Simulation summary

CoNi<sub>3</sub>Si<sub>4</sub> [Pm, no. 6], 12 GPa
functional: GFN1-xTB (tight binding)
volume per atom: 12.1 Å^3/atom

γ-CuTi-type TiAg, (001) biaxial strain, ε = +0.75%
functional: PW91
volume per atom: 17.5 Å^3/atom
experiment: unstrained TiAg (P4/mmm): volume = 17.17 Å³/atom (diffraction)

CsCl-type nickel monoaluminide
functional: DFT-PBEsol
volume per atom: 11.7 Å^3/atom
experiment: volume = 11.96 Å³/atom (diffraction)

ordered Cs<sub>0.5</sub>K<sub>0.5</sub>Br<sub>0.5</sub>I<sub>0.5</sub> [P4mm, no. 99]
functional: PET-OMAD-S (machine-learned potential)
volume per atom: 46.2 Å^3/atom

Ge<sub>2</sub>As<sub>2</sub>STe<sub>4</sub> [R3m, no. 160], (0001) biaxial strain, ε = +2%
functional: DFT (LDA)
volume per atom: 25.8 Å^3/atom

tetragonal zirconium dioxide
functional: DFT-PBE
volume per atom: 11.5 Å^3/atom
experiment: volume = 11.13 Å³/atom (diffraction)

TiNi2Au [Fm-3m]
functional: DFT-PBEsol
volume per atom: 13.1 Å^3/atom

Eu<sub>4</sub>PdSn [F-43m, no. 216]
functional: PBE+U
volume per atom: 33.7 Å^3/atom

GeTiO<sub>4</sub> [Cmmm, no. 65]
functional: PET-MAD-S 1.6 (machine-learned potential)
volume per atom: 9.9 Å^3/atom

CsAu<sub>3</sub>O<sub>2</sub> [P-3m1, no. 164], (10-10) biaxial strain, ε = -2.25%
functional: vdW-DF-cx
remark: doubtful: it relaxed to a cell whose proportions differ from the given one's by over 8%
volume per atom: 21.6 Å^3/atom

ordered In<sub>1.5</sub>Al<sub>0.5</sub>O<sub>3</sub> [R3, no. 146], (0001) biaxial strain, ε = +0.8%
functional: PET-OMat-S (machine-learned potential)
volume per atom: 12.1 Å^3/atom

In3ScAl2N6 [Cm]
functional: PET-OMAD-S (machine-learned potential)
volume per atom: 13.5 Å^3/atom

Y<sub>3</sub>NiAlS<sub>7</sub> [P6<sub>3</sub>, no. 173], ferromagnetic (0001) planes stacked antiferromagnetically
functional: DFT-PBE
volume per atom: 20.3 Å^3/atom

TiWO5 [I4mm], at 9 GPa
functional: MACE-MPA-0 (machine-learned potential)
volume per atom: 16.7 Å^3/atom

Al<sub>2</sub>NP [P3m1, no. 156], (0001) biaxial strain, ε = +2%
functional: DFT-r2SCAN
volume per atom: 15.4 Å^3/atom

ordered Zr<sub>0.5</sub>Ti<sub>0.5</sub>S<sub>2</sub> [P-4m2, no. 115]
functional: PET-OMat-S (machine-learned potential)
volume per atom: 19.7 Å^3/atom

HfWAl [P-6m2, no. 187]
functional: PET-OMat-S (machine-learned potential)
volume per atom: 17.9 Å^3/atom

antifluorite potassium selenide [Fm-3m, no. 225]
functional: DFT (LDA)
volume per atom: 34.5 Å^3/atom
experiment: volume = 37.69 Å³/atom (diffraction)

BiSbS<sub>3</sub> [P2<sub>1</sub>/m, no. 11]
functional: PET-OMAD-S+D3(BJ) (machine-learned potential)
volume per atom: 23.3 Å^3/atom

ordered Hf<sub>0.5</sub>Ti<sub>0.5</sub>VN<sub>2</sub> [P2/m, no. 10], (001) biaxial strain, ε = +1%
functional: DFT-PBEsol
volume per atom: 9.5 Å^3/atom

ordered Ba<sub>0.5</sub>Sr<sub>0.5</sub>ZrO<sub>3</sub> [Cmcm, no. 63], (001) biaxial strain, ε = +1.6%
functional: DFT-PBE
volume per atom: 15.0 Å^3/atom

Ag2AlGaTe4 [I-4]
functional: DFT (LDA)
volume per atom: 29.4 Å^3/atom

rock-salt magnesium sulfide
functional: AM05
volume per atom: 17.4 Å^3/atom
experiment: volume = 17.61 Å³/atom (diffraction)

Hf<sub>2</sub>Ti<sub>3</sub>VN<sub>6</sub> [Cm, no. 8], uniaxially strained by +0.5% along [001]
functional: PET-OMAD-S (machine-learned potential)
volume per atom: 10.0 Å^3/atom

Si<sub>7</sub>C<sub>3</sub>Ge<sub>4</sub> [Imm2, no. 44], 2.5 GPa
functional: PET-OMAD-S (machine-learned potential)
volume per atom: 15.5 Å^3/atom

wurtzite ZnSe [P63mc]
functional: DFT-r2SCAN
volume per atom: 22.8 Å^3/atom
experiment: volume = 22.39 Å³/atom (diffraction)

CoCu<sub>5</sub>Sn<sub>6</sub> [R-3, no. 148], (0001) biaxial strain, ε = +3%
functional: DFT-PBE
volume per atom: 19.6 Å^3/atom

CoAu<sub>2</sub>Cu [C2/m, no. 12]
functional: EAM (force field)
volume per atom: 14.4 Å^3/atom

MgAl<sub>3</sub>B<sub>8</sub> [Pmmm, no. 47], (001) biaxial strain, ε = +2.4%
functional: DFT-PBEsol
volume per atom: 9.0 Å^3/atom

B2 PtZr
functional: EAM (force field)
volume per atom: 19.7 Å^3/atom
experiment: volume = 18.13 Å³/atom (diffraction)

La2NiLiSb4 [P-4m2]
functional: PET-OMat-S (machine-learned potential)
volume per atom: 25.0 Å^3/atom

ordered In<sub>0.8</sub>Ga<sub>0.2</sub>As<sub>0.6</sub>Sb<sub>0.4</sub> [Cm, no. 8], (010) biaxial strain, ε = -1.6%
functional: PET-OMAD-S+D3(BJ) (machine-learned potential)
volume per atom: 27.9 Å^3/atom